Simulation summary

Calculations on LuSBr (space group Pmmn) with r2SCAN+D4 yield a magnetic moment of 0.00 μ_B/atom.
With HSE06+D3, we obtain for MoSI (space group F-43m) a magnetic moment of 0.00 μ_B/atom.
With r2SCAN+rVV10, we obtain for Bi2MgS4 (space group C2/m) a magnetic moment of 0.00 μ_B/atom.
With DFT-r2SCAN, we obtain for BiCd₂O₂(PO₄) (space group P2₁2₁2₁) a magnetic moment of 0.00 μ_B/atom.
With r2SCAN+rVV10, we obtain for Na3TbCl6 (space group P-3c1) (remark: 4f moments left out) a magnetic moment of 0.00 μ_B/atom.
With DFT-r2SCAN, we obtain for Sr6YSc(BO3)6 (space group R-3) a magnetic moment of 0.00 μ_B/atom.
Calculations on KPb3F7 (space group R3m) with DFT-r2SCAN yield a magnetic moment of 0.00 μ_B/atom.
Calculations on KAcTe₂ (space group Fm3̄m) with r2SCAN+rVV10 yield a magnetic moment of 0.00 μ_B/atom.
Calculations on BaY₃In₄ (space group P4/mmm) with DFT-PBE yield a magnetic moment of 0.00 μ_B/atom.
With DFT-r2SCAN, we obtain for double perovskite strontium yttrium tantalate a magnetic moment of 0.00 μ_B/atom.
Calculations on Rb₂SrCl₄ (space group C2) with DFT-r2SCAN yield a magnetic moment of 0.00 μ_B/atom.
Calculations on Pt₂Si₃ (space group P6₃/mmc) with DFT-r2SCAN yield a magnetic moment of 0.00 μ_B/atom.
Calculations on Ho₂NiPd₂Sb₂ (space group P4̄m2) with DFT-PBEsol (remark: 4f moments left out) yield a magnetic moment of 0.00 μ_B/atom.
Calculations on RbLaMo2O8 (space group I-4) with DFT-r2SCAN yield a magnetic moment of 0.00 μ_B/atom.
Calculations on Dy₂Pd₂Cd (space group P4/mbm) with DFT-r2SCAN (remark: 4f moments left out) yield a magnetic moment of 0.00 μ_B/atom.
Calculations on Cs₄ICl₃ (space group Im3̄m) with r2SCAN+rVV10 yield a magnetic moment of 0.00 μ_B/atom.
Calculations on alpha-MoB2 (space group P6/mmm) with DFT-r2SCAN yield a magnetic moment of 0.00 μ_B/atom.
Calculations on Na₃WO₄I (space group P6₃mc) with DFT-r2SCAN yield a magnetic moment of 0.00 μ_B/atom.
Calculations on SnO2 (space group Pnma) with DFT-r2SCAN yield a magnetic moment of 0.00 μ_B/atom.
Calculations on Rh₃In₅Sn₂ (space group Fmmm) with DFT-r2SCAN yield a magnetic moment of 0.00 μ_B/atom.
With DFT-r2SCAN, we obtain for UAsTe (space group P4/nmm) (remark: the magnetic order is undecided) a magnetic moment of 0.85 μ_B/atom. In experiments on UAsTe (I4/mmm), the saturation moment per atom is 0.43 μB (magnetization).
With DFT-r2SCAN, we obtain for InGa₃N₄ (space group Pmn2₁) a magnetic moment of 0.00 μ_B/atom.
Calculations on RbSnTeCl (space group Pmn2₁) with DFT-HSE06 yield a magnetic moment of 0.00 μ_B/atom.
Calculations on La₂BiI₂ (space group P3̄m1) with vdW-DF-cx yield a magnetic moment of 0.00 μ_B/atom.
With DFT-r2SCAN, we obtain for MgMoO3 (space group C2/m) a magnetic moment of 0.00 μ_B/atom.
Calculations on NiSi2 (space group Fm-3m) with DFT-PBE yield a magnetic moment of 0.00 μ_B/atom.
With r2SCAN+rVV10, we obtain for K3Nb3O6(BO3)2 (space group P31m) a magnetic moment of 0.00 μ_B/atom.
With r2SCAN+D4, we obtain for AlSe (space group R3m) a magnetic moment of 0.00 μ_B/atom.
Calculations on Y3In5 (space group Cmcm) with DFT-PBE yield a magnetic moment of 0.00 μ_B/atom.
With DFT-r2SCAN, we obtain for Ba₂Sc₂Cu₁₃ (space group P3m1) a magnetic moment of 0.00 μ_B/atom.
With DFT-r2SCAN, we obtain for Y₃Ni₂B₂N₃ (space group I4/mmm) a magnetic moment of 0.00 μ_B/atom.
With DFT-r2SCAN, we obtain for Ca₂PBr (space group I4₁/amd) a magnetic moment of 0.00 μ_B/atom.